Task: estimate the PBE0@PBE result for MgSiO3 [C2/m, monoclinic] (-1.5% biaxial strain in the (100) plane).
Answer: calculated smallest direct gap 7.963 eV
Experimentally, unstrained MgSiO3 (enstatite, Pbca) has a band gap of 8.8 eV (300 K, normal-incidence specular reflectance).

Q: What does GW (G0W0 from LDA) give for NaLiO [P63/mmc, hexagonal]?
A: The calculated smallest direct gap is 5.251 eV.

Task: estimate the PBEsol result for ScGa4Al3N8 [Pm, monoclinic].
Answer: calculated smallest direct gap 2.721 eV

Q: What does HSE06 give for GeSnO3 [Pm-3m, cubic]?
A: The calculated smallest direct gap is 3.537 eV.

Task: estimate the HSE06@PBE result for monoclinic ZrO2 [P21/c, monoclinic] (-1% uniaxial strain along [001]).
Answer: calculated smallest direct gap 5.666 eV
In experiments on unstrained ZrO2 (monoclinic, P21/c), the smallest direct gap is 5.3 eV (electron energy loss spectroscopy).

Q: What does LDA give for ScCu3In2O6 [C2/m]?
A: The calculated smallest direct gap is 1.376 eV.

Q: What does HSE06 give for Rb2IBr [P4/mmm, tetragonal] (on the lattice of Cs2IBr)?
A: The calculated smallest direct gap is 4.158 eV.

Task: estimate the PBE+U result for TiO2 [Fd-3m, cubic] (-1.5% biaxial strain in the (001) plane).
Answer: calculated smallest direct gap 3.467 eV
Measurements on unstrained TiO2 (anatase, I41/amd) find a smallest direct gap of 3.5 eV.

Task: estimate the HSE06@PBE result for NaNO3 [R3m, rhombohedral].
Answer: calculated smallest direct gap 4.677 eV

Q: What does HSE06@PBE give for a two-dimensional (2D) nanosheet of Sb3GaSe4Te2 (+1% biaxial strain in its plane)?
A: The calculated smallest direct gap is 0.858 eV.

Task: estimate the GLLB-SC result for willemite-II Si3N4 [I-43d].
Answer: calculated smallest direct gap 6.995 eV
In experiments on Si3N4 (γ, spinel, Fd-3m), the band gap is 5.05 eV (direct).

Q: What does PBE give for HfZrGe2O8 [C222, orthorhombic]?
A: The calculated smallest direct gap is 2.947 eV.

Task: estimate the HSE06+D3(BJ) result for InS [Pnnm, orthorhombic] (remark: doubtful: the result may owe much to the strain of another method's geometry).
Answer: calculated smallest direct gap 2.566 eV
When it is measured, the smallest direct gap is 2.45 eV (single crystal, 290 K, electroreflectance).

Task: estimate the r²SCAN+D3(BJ) result for 2H-SnS2 [P-3m1, trigonal] (+4.5% shear strain between [11-20] and [1-100]).
Answer: calculated smallest direct gap 2.209 eV
In experiments on unstrained SnS2 (CdI2 type, P-3m1), the smallest direct gap is 2.88 eV (single crystal, forbidden direct transitions, optical absorption).

Task: estimate the HSE06 result for SnWO5 [I4mm, tetragonal].
Answer: calculated smallest direct gap 3.737 eV

Q: What does PBE+D3(BJ) give for ZnGePAs [I212121, orthorhombic] (+2% uniaxial strain along [010])?
A: The calculated smallest direct gap is 0.471 eV.